Computed values

According to optPBE-vdW, Hg3STe2 [Cmc21] has a calculated energy gap of 0.00 eV.
According to vdW-DF-cx, PtCoO2 delafossite has a calculated energy gap of 0.00 eV. Experimentally, it has a band gap of 0 eV (delafossite 3R, metallic, no gap).
At the MVS level, GaAl3N3As [Cm] (at 2 GPa) shows a calculated energy gap of 0.00 eV.
At the HSE06 level, AuAl3As2Se2 [P-4m2] shows a calculated energy gap of 1.51 eV.
According to r2SCAN0, ZrTe2S6 [C2/m] (-3% biaxial strain in the (001) plane, other dimensions held) has a calculated energy gap of 1.98 eV.
At the AM05 level, SrRh2As2 [I4/mmm] (+3.6% uniaxial strain along [001], other dimensions held) shows a calculated energy gap of 0.00 eV.
At the HSE06 level, Cd3Pt2Au [P4/mmm] shows a calculated energy gap of 0.00 eV.
At the BEEF-vdW level, BaSnZnSb2 [Cmc2_1] (at 1 GPa) shows a calculated energy gap of 0.00 eV.
According to HISS, ordered Mg0.25Cd0.25Zn0.5S [Cm] (+0.8% biaxial strain in the (001) plane) has a calculated energy gap of 3.57 eV.
At the HISS+SOC level, Y3Cd2Ag [P4/mmm] shows a calculated energy gap of 0.00 eV.
At the LMBJ level, Ca3ZnO4 [Pm] shows a calculated energy gap of 4.40 eV.
According to r²SCAN, orthorhombic CuGeO3 (remark: not the ground state) has a calculated energy gap of 1.00 eV. In experiments on it, the band gap is 3.5 eV (orthorhombic chain germanate, optical absorption).
According to DD-RSH-CAM, Cd3SnS4 [I-42m] (on the lattice of Cd3SnSe4) has a calculated energy gap of 2.23 eV.
At the HSE06 level, BaTa2O6 [P-31m] (-1.5% biaxial strain in the (11-20) plane) shows a calculated energy gap of 5.90 eV. When unstrained BaTa2O6 (orthorhombic) is measured, the band gap is 4.1 eV.
According to HSE06, Hf3MnO [Pm-3m] has a calculated energy gap of 0.00 eV.
According to HSE06, TiNbAl4 [Amm2] has a calculated energy gap of 0.00 eV.
According to DD-r2SCANH, Au3VSSe3 [R3m] has a calculated energy gap of 1.32 eV.
According to N12-SX, zincblende HgSe [F-43m] has a calculated energy gap of 0.00 eV. Experimentally, HgSe (F-43m) has a band gap of 0.0 eV (zero-gap material).
According to CAM-B3LYP, CdO [I4/m] has a calculated energy gap of 4.43 eV. Measurements on CdO (Fm-3m) find an optical gap of 2.29 eV (polycrystal, direct, Burstein-shifted, electron concentration 0.9 to 1.6e20 cm-3, photocurrent quantum yield spectra).
According to HISS, Fe3Pt6MnNi2 [C2/m] (remark: not the ground state; doubtful: it relaxed to a cell whose proportions differ from the given one's by over 8%) has a calculated energy gap of 0.00 eV.
According to PBEsol+D3, Ga4P3As [Pmm2] has a calculated energy gap of 1.26 eV. When GaP0.75As0.25 (alloy, F-43m) is measured, the band gap is 2.12 eV (300 K, indirect, single-crystal epitaxial film, optical measurement).
At the RS-DDH level, InAlP2 [Pmn21] shows a calculated energy gap of 2.25 eV. Measurements on Al0.5In0.5P (alloy, F-43m) find a smallest direct gap of 2.69 eV (film, 5 K).
According to HSE06, BaMg2S3 [P-3m1] has a calculated energy gap of 2.60 eV.
At the r²SCAN level, BaSO3 [P21/m] (on the lattice of BaSeO3) (remark: doubtful) shows a calculated energy gap of 4.85 eV.
At the LDA level, GeAs2 [Pa-3] (on the lattice of SiAs2) shows a calculated energy gap of 0.00 eV. In the lab, unstrained GeAs2 (Pbam) shows a band gap of 1.06 eV.
At the LDA level, B2 CoGa [Pm-3m] shows a calculated energy gap of 0.00 eV.
At the PBEsol+D3(BJ) level, AgAl3As2Te2 [P-4m2] (-0.8% biaxial strain in the (100) plane) shows a calculated energy gap of 0.64 eV.
At the HSE03 level, ordered Ga0.5Al0.5N [R-3m] (+1.6% uniaxial strain along [11-20]) shows a calculated energy gap of 3.21 eV.
According to r²SCAN, MgSnN2 [I-42d] has a calculated energy gap of 1.50 eV. In the lab, MgSnN2 (alloy, Fm-3m) shows a band gap of 2.3 eV.
According to evGW@r2SCAN, In2Al3N5 [R3m] (at 20 GPa) has a calculated energy gap of 2.69 eV.
According to PBE0, GaB2N2P [I-4m2] has a calculated energy gap of 2.68 eV.
According to LAK, K2TeCl4I2 [I4/m] has a calculated energy gap of 2.22 eV.